Calculated properties

## half-Heusler TiPtSn, -3% isotropic strain within the (001) plane
AM05 results
calculated direct gap E_g,dir: 1.484 eV

## BN [Fmm2], -2.4% isotropic strain within the (010) plane
GW (G0W0@PBE) results
calculated direct gap E_g,dir: 6.470 eV
lab value: BN (hexagonal (h-BN), P63/mmc): smallest direct gap = 6.45 eV (film, doped, 300 K, photocurrent excitation spectroscopy)

## MgZnO₂ [P3m1]
PBE+D3(BJ) results
calculated direct gap E_g,dir: 1.624 eV
lab value: MgZnO2 (alloy, P63mc): band gap = 4.5 eV (film)

## 2H-WSe₂, sheared by +4.5% between the [1-100] and [0001] axes
B3PW91 results
calculated direct gap E_g,dir: 2.598 eV
lab value: unstrained WSe2 (P63/mmc): smallest direct gap = 1.62 eV (300 K, piezoreflectance)

## thenardite (Na₂SO₄)
r²SCAN results
calculated direct gap E_g,dir: 5.859 eV

## YSc₂GaN₄ [R3m]
HSE06+D3(BJ) results
calculated direct gap E_g,dir: 2.605 eV

## TaSbO₅ [Pm]
GGA-PBE results
calculated direct gap E_g,dir: 1.276 eV

## Sn₅ZnSe₆ [R3]
GGA-PBEsol results
remark: doubtful: the gap is so narrow that the bands may be crossed or inverted
calculated direct gap E_g,dir: 0.832 eV

## 3C-SiC [F-43m], +1% uniaxial strain along [001]
HSE06@PBE results
calculated direct gap E_g,dir: 5.743 eV
lab value: unstrained SiC (3C, F-43m): smallest direct gap = 6.0 eV (298 K)

## PbSrTi₂O₆ [P4mm]
PBEsol0 results
calculated direct gap E_g,dir: 4.601 eV

## PbZnS₂ [Cm], -0.75% isotropic strain within the (010) plane
DFT-LDA results
calculated direct gap E_g,dir: 1.529 eV

## Sn₃BiSb₅Te₁₂, atomically thin sheet
DFT-LDA results
calculated direct gap E_g,dir: 0.845 eV

## HfSiC₂ [P6₃mc], uniaxial ε_[11-20] = +3%, ε_⊥ = 0
HSE06@PBE results
calculated direct gap E_g,dir: 1.996 eV

## AlIn3SbP3 [R3m]
HSE results
calculated direct gap E_g,dir: 0.952 eV

## BaPbZr₂O₆ [Pmm2]
HSE06@PBE results
calculated direct gap E_g,dir: 4.963 eV

## SnGe₂Si₃N₈ [Pm], at p = 5 GPa
DFT-LDA results
calculated direct gap E_g,dir: 3.028 eV

## GeSiO₄ [C2], keeping the SnSiO₄ lattice
GLLB-SC results
calculated direct gap E_g,dir: 6.839 eV

## Sb₂WO₆ [Aea2]
r2SCAN+rVV10 results
calculated direct gap E_g,dir: 1.412 eV
lab value: Sb2WO6 (P-1): band gap = 2.42 eV (nanostructure, UV-vis absorption edge of a suspension)

## YScSi₂O₇ [C2], +0.8% isotropic strain within the (100) plane
HSEsol results
calculated direct gap E_g,dir: 6.694 eV

## MgZn3SSe3 [Pm], +2% biaxial strain in the (001) plane, other dimensions held
DFT-LDA results
calculated direct gap E_g,dir: 1.419 eV

## beta-GeTe
r2SCAN+rVV10 results
calculated direct gap E_g,dir: 0.220 eV

## Ga₂SeS [P6₃mc], (0001) biaxial strain, ε_∥ = -1.5%, ε_⊥ = 0
HSE06@PBE results
calculated direct gap E_g,dir: 2.470 eV

## Pb₂LaTaO₆ [Pmm2], at p = 1.5 GPa
HSE06@PBE results
calculated direct gap E_g,dir: 3.165 eV

## MgCdPb₂O₄ [I4mm]
r2SCAN+rVV10+SOC results
calculated direct gap E_g,dir: 0.566 eV